Simulation summary

HSE06@PBE gives stishovite (SiO2) [P42/mnm] a calculated lowest direct bandgap of 7.848 eV. Experimentally, SiO2 (P42/mnm) has an optical gap of 8.75 eV (single crystal, 290 K, optical absorption threshold).
PET-OMat-S (machine-learned potential) gives Na5LiC6 [Imm2, no. 44] a volume per atom of 17.2 A^3/atom.
r2SCAN predicts that a (100) slab of silver(I) sulfide (Ag2S) [Cmcm, no. 63] (slab thickness = 9.3 Å) has a conduction band minimum below the vacuum level of 4.04 eV. In experiments on Ag2S (P21/c), the electron affinity is 3.66 eV.
PBE predicts that cesium hexafluorostannate (Cs2SnF6) [P-3m1, no. 164] has a static dielectric constant κ of 8.7.
r2SCAN gives Ge2Sb2Se5 [P-3m1, no. 164] (remark: doubtful: it includes the strain energy of another functional's geometry) a formation enthalpy of -0.21 eV atom⁻¹.
r²SCAN+SOC predicts that Ga substituting for Sb in Cu2Sb [P4/nmm] (1 in 8) has a mean density of states in a window of roughly ±0.4 eV centred on EF of 0.303 states/eV per atom.
PBE+D3(BJ) predicts that Bi incorporated on the Te sublattice (BiTe) in In4TeSeS2 [P3m1, no. 156] (site fraction 1/4) has a ΔE_sub of 1.09 eV.
PBEsol gives the (010) NbVO5 surface [Cm, no. 8] (slab thickness = 9.3 Å) an IP of 6.65 eV.
PBE gives Zr3Ga2 [P4/mbm, no. 127] a formation enthalpy of -0.54 eV atom⁻¹.
PBE gives Cd incorporated on the Al sublattice (CdAl) (next to 6 Al, 2 Ta and 4 Ti) in TiTaAl2 [P2/m, no. 10] (site fraction 1/18) a lattice parameter a of 5.046 Å, a b of 2.865 Å, a c-axis lattice parameter of 5.103 Å, a mean dopant–neighbour distance over the 12 closest atoms of 2.946 Å and a relative variation of the volume per atom of 0.746 %.
PBE0 gives neutral As on the Ga site (AsGa) in GaAlAsSb [R3m, no. 160] (+0.8% biaxial strain in the (0001) plane of the ordered structure, 28-atom supercell) a maximum spin magnetic moment on a single atom of 0.000 μB.
HSE06@PBE predicts that a sheet of GeSiP2 [Cm] (1 layer) has a calculated electronic band gap of 2.39 eV.